DFT results

When hafnium nitride (HfN) (P6₃mc) (at 5 GPa) is calculated with DFT (PBE) (remark: doubtful: it includes the strain energy of another functional's geometry), the enthalpy relative to the P63/mmc structure is 499.0 meV/atom.

When PbTi2SnO6 (P4/mmm) (at 1.5 GPa) is calculated with DFT (PBEsol), the change in volume is -0.754 %.

We ran GFN1-xTB (tight binding) on laitakarite (Bi₄Se₃) (+1% biaxial strain in the (11-20) plane) and found that its energy relative to the unstrained cell is 2.105 meV/atom and its mean in-plane stress, positive in tension is 1.166 GPa.

We ran r2SCAN meta-GGA on Fe₂PtPd (Pmmm) (on the lattice of Fe2PtNi) and found that its density of states within about 0.2 eV of the Fermi level is 0.520 states/eV per atom, its mean Fermi velocity is 5.456 10⁵ m/s, its spin polarisation near the Fermi level is -45.02 % and its largest spin moment on one atom is 3.023 μB.

When HfZrGe₂O₈ (Amm2) (on the lattice of HfZrTi2O8) is calculated with r2SCAN meta-GGA (remark: doubtful), the hole mass (harmonic mean over directions) is 1.877 m_e.

We ran DFT (PBEsol) on NaLaZr2O6 (Amm2) and found that its formation energy is -3.2 eV/atom.

We ran MACE-MPA-0 (machine-learned potential) on InAlPBi (R3m) and found that its volume is 30 Å³/atom.

When HfV₂C₂Si (P3m1) is calculated with DFT (PBE), the volume is 12 Å³/atom.

We ran PET-OMAD-S (machine-learned potential) on HfNb₅C₃N₃ (Cm) and found that its volume is 11 Å³/atom.

We ran DFT (PBEsol) on SnSi₇C₈ (P3m1) (remark: doubtful: it includes the strain energy of another functional's geometry) and found that its formation energy is 0.0 eV/atom.

When BST50 (BaSrTi₂O₆) (R3m) (+2% biaxial strain in the (0001) plane) is calculated with rigid-ion Morse (force field) (remark: doubtful), the energy relative to the unstrained cell is 11.23 meV/atom and the mean in-plane stress, positive in tension is 6.947 GPa.

When unstrained BaTiO3 (Amm2) is measured, the volume is 12.87 Å³/atom (diffraction). We ran DFT (PBEsol) on BaTiO3 (Amm2) (-1.5% biaxial strain in the (010) plane) and found that its volume is 12 Å³/atom.

Measurements on HfTiO4 (orthorhombic, Pbcn) find a refractive index of 2.08 (film, at 550 nm, as deposited, XPS Hf:Ti 0.48:0.52). When hafnium titanate (HfTiO₄) (P4̄m2) (on the lattice of HfZrO4) is calculated with DFT (PBEsol), the lowest optical phonon at the zone centre (negative if imaginary) is -164.9 cm⁻¹, the mean electronic relative permittivity is 6.853, the long-wavelength refractive index (mean over directions) is 2.618 and the birefringence (extraordinary less ordinary index) is -0.374.

When LaYAl₂O₆ (P4/mmm) is calculated with HSE06@PBE, the computed band gap is 4.9 eV.

We ran SCAN on alpha-tungsten monoboride and found that its density of states within about 0.2 eV of the Fermi level is 0.277 states/eV per atom.

We ran PBE0 on In2GaPSb2 (I-4m2) (-1% uniaxial strain along [001]) and found that its computed smallest direct gap is 1.041 eV.

We ran DFT (PBEsol) on LuRu3C (Pm-3m) (+2.4% biaxial strain in the (110) plane) and found that its computed band gap is 0.0 eV.

When GeSiC2 (P3m1) is calculated with PET-MAD-S 1.6 (machine-learned potential) (remark: without LO-TO splitting), the highest zone-center phonon is 859 cm-1.

We ran HSE06@PBE on YBiIn₂O₆ (P3̄m1) and found that its computed band gap is 2.3 eV.

We ran PBE+U on Na₄Li₂VO₅ (Cmcm) and found that its volume is 12 Å³/atom.

We ran DFT (PBE) on GeSi2 (C2/c) (-3.6% biaxial strain in the (001) plane) (remark: doubtful: the gap is so narrow that the bands may be inverted) and found that its hole mass (harmonic mean over directions) is 0.221 m_e.

When WMo₇Ir₅Pt₃ (Pm) is calculated with DFT (PBEsol), the shortest distance from Mo to its first shell of neighbours is 2.673 Å and the longest distance from Mo to its first shell of neighbours is 2.841 Å.

We ran rev-vdW-DF2 on TiPtS₄ (P2/m) and found that its formation energy is -0.9 eV/atom.

When strontium zirconium selenide (SrZrSe₃) (P6₃/mmc) (at 1 GPa) is calculated with r2SCAN meta-GGA, the volume is 27 Å³/atom.

When Co₆HfZr₂Si₆ (C2/m) is calculated with DFT (PBEsol), the volume is 13 Å³/atom.

When SnSiO₄ (P2) (at 3 GPa) is calculated with DFT (PBEsol), the lattice constant a is 5.716 Å, the lattice constant b is 4.973 Å, the lattice constant c is 8.228 Å, the density is 4.530 g/cm³, the mean distance to the nearest neighbour is 1.718 Å and the shortest distance from Sn to its first shell of neighbours is 1.929 Å.

Measurements on PdTe2 (C6, P-3m1) at ambient pressure find a band gap of 0 eV (a metal, no gap). When CdI2-type palladium ditelluride (at 6 GPa) is calculated with DFT (PBEsol), the computed band gap is 0.0 eV.

We ran DFT (PBEsol) on La₂ScAlO₆ (R3̄) (remark: doubtful) and found that its electron effective mass is 2.34 m_e.

When TaTiO₄ (P4̄2₁m) (on the lattice of TaNbO4) is calculated with DFT-LDA (remark: doubtful), the density of states within about 0.4 eV of the Fermi level is 0.463 states/eV per atom.

In the lab, Li (P63/mmc) shows a volume of 21.34 Å³/atom (78 K, diffraction). When hcp Li (P63/mmc) is calculated with PET-OMat-S (machine-learned potential), the volume is 20 Å³/atom.

When WAl3 (I4/mmm) is calculated with DFT (PBE), the density of states within about 0.2 eV of the Fermi level is 0.677 states/eV per atom and the mean Fermi velocity is 3.845 10⁵ m/s.

We ran DFT (PBEsol) on CuInPCl (I212121) (+2% biaxial strain in the (001) plane) and found that its computed band gap is 0.5 eV.